Calculated properties

## CdAs2 (cadmium arsenide) [I4122, no. 98], Pb_As defect, 1 out of 16
r2SCANh results
remark: doubtful: a hybrid seldom loses a moment, so this one has probably kept a false state from its start
computed width of the largest electronic gap close to E_F: 0.214 eV
computed HOMO-LUMO gap: 0.000 eV
total spin moment m_s of the cell: 0.000 Bohr magnetons
largest atomic spin magnetic moment: 0.000 Bohr magnetons
observed: undoped CdAs2 (tetragonal, I4122): band gap = 1.0 eV

## CaAl2O4 (calcium aluminum oxide) [P21/m, no. 11], H_O defect (site 3 of 4), 1 out of 16
HSE06 results
computed width of the largest electronic gap close to E_F: 5.419 eV
computed HOMO-LUMO gap: 1.384 eV
total spin moment m_s of the cell: 1 Bohr magnetons
largest atomic spin magnetic moment: 0.083 Bohr magnetons

## LuHCl, V_H^{×} defect in a sheet, supercell size: 24 atoms
PBEsol results
computed width of the largest electronic gap close to E_F: 0.301 eV
computed HOMO-LUMO gap: 0.000 eV

## n = 2 Ruddlesden–Popper Sr3Ti2O7
HSE06 results
computed width of the largest electronic gap close to E_F: 3.470 eV
computed HOMO-LUMO gap: 3.470 eV
observed: band gap = 3.2 eV (layered perovskite)

## Pb4S3Se [Cmmm, no. 65], Se_S^{×} defect (site 2 of 2), supercell size: 32 atoms
DSH results
computed width of the largest electronic gap close to E_F: 0.581 eV
computed HOMO-LUMO gap: 0.581 eV

## zinc blende InP [F-43m, no. 216], Ni_In defect, 1 out of 16
HSE06 results
remark: doubtful
computed width of the largest electronic gap close to E_F: 0.482 eV
observed: undoped InP (cubic (-43m), F-43m): band gap = 1.35 eV

## zinc-blende CdTe [F-43m], Pb substituting for Cd, 1 in 16
CAM-B3LYP results
computed width of the largest electronic gap close to E_F: 3.710 eV
computed HOMO-LUMO gap: 3.710 eV
observed: undoped CdTe (zinc blende, F-43m): band gap = 1.5 eV

## MnPt3O8, neutral O vacancy (next to 3 Pt) in a sheet, 36-atom cell
r2SCAN results
remark: not the ground state
computed width of the largest electronic gap close to E_F: 1.398 eV
computed HOMO-LUMO gap: 1.398 eV

## CaCuPtO4 [Imma]
r2SCAN results
computed width of the largest electronic gap close to E_F: 0.867 eV
computed HOMO-LUMO gap: 0.867 eV

## LuInO3 [Pnma], Al substituting for In, 1 in 8
HSE06 results
computed width of the largest electronic gap close to E_F: 4.307 eV
computed HOMO-LUMO gap: 4.307 eV

## Ba5In4S7Te4 [Imm2, no. 44]
AM05 results
computed width of the largest electronic gap close to E_F: 1.241 eV
computed HOMO-LUMO gap: 1.241 eV
observed: band gap = 2.13 eV (optical absorption edge)

## BaSrBiAt [R3m, no. 160], Ba_Sr^{×} defect, supercell size: 28 atoms
HSE06 results
computed width of the largest electronic gap close to E_F: 1.445 eV
computed HOMO-LUMO gap: 1.445 eV